- O5V2 (P2_1/c): HSE06 calculated band-gap energy 3.6 eV [experiment: O5V2 (orthorhombic layered (Pmmn)): optical gap 2.38 eV (optical reflectance)]
- Ba2PtSi3 (Pmm2): r²SCAN calculated band-gap energy 0.0 eV
- Cl6InNaTh (P-31c): HSE06 calculated band-gap energy 4.3 eV
- GeS4Se4V4 (F-43m): HSE06 calculated band-gap energy 0.7 eV
- MoNb2Ti6 (P-3m1): r²SCAN calculated band-gap energy 0.0 eV
- Li3MnSe6Zr2 (C2/m): HSE06 calculated band-gap energy 0.0 eV
- Ba2CuO2F2 (I4/mmm): HSE06 calculated band-gap energy 1.9 eV
- Br4PdSr (I-4m2): HSE06 calculated band-gap energy 2.2 eV
- Ra2PrBiO6 (R-3): HSE06 (remark: 4f levels left out) calculated band-gap energy 3.6 eV
- CoPdSe3 (P-1): HSE06 calculated band-gap energy 0.0 eV
- C4H5N3O5 (P-1): HSE06 calculated band-gap energy 3.6 eV
- Sr5Mg2 (C2/c): r²SCAN calculated band-gap energy 0.0 eV
- AsCl6CoTl (P312): HSE06 calculated band-gap energy 3.3 eV
- scheelite CaO4W: HSE06 calculated band-gap energy 5.7 eV
- BiBrO2Pb (Cmcm): HSE06 calculated band-gap energy 2.9 eV [experiment: BiBrO2Pb (I4/mmm): band gap 2.47 eV]
- Ag2AsRbS4 (I222): r²SCAN+rVV10 calculated band-gap energy 0.9 eV
- C11H14N2O4S (P2_1): HSE06 calculated band-gap energy 4.1 eV
- BeCaO2 (P3_121): HSE06 calculated band-gap energy 6.9 eV
- Y2FeCoGe2C (Cm): r²SCAN calculated band-gap energy 0.0 eV
- Ba2O6PdPu (Fm-3m): r²SCAN calculated band-gap energy 0.1 eV
- Br2ClHo (C2/m): HSE06 (remark: 4f levels left out) calculated band-gap energy 5.1 eV
- YPt5As (P4/mmm): HSE06 calculated band-gap energy 0.0 eV
- AsBiSb2Sc4 (P2/m): HSE06 calculated band-gap energy 0.0 eV
- Au8GaGe2 (P2/m): r²SCAN calculated band-gap energy 0.0 eV